Computed values

[PBE+D3(BJ)] GaAlAs2 in R-3m: density of states N(E) averaged over approximately EF ± 0.2 eV = 0.494 states/eV per atom, avg. Fermi velocity vF = 7.349 10⁵ m/s
[GFN1-xTB (tight binding)] alpha-Ti, under an applied pressure of 12 GPa: atomic volume = 17.0 Å³ per atom [experiment: Ti (P63/mmc) at ambient pressure: volume 17.64 Å³/atom (diffraction)]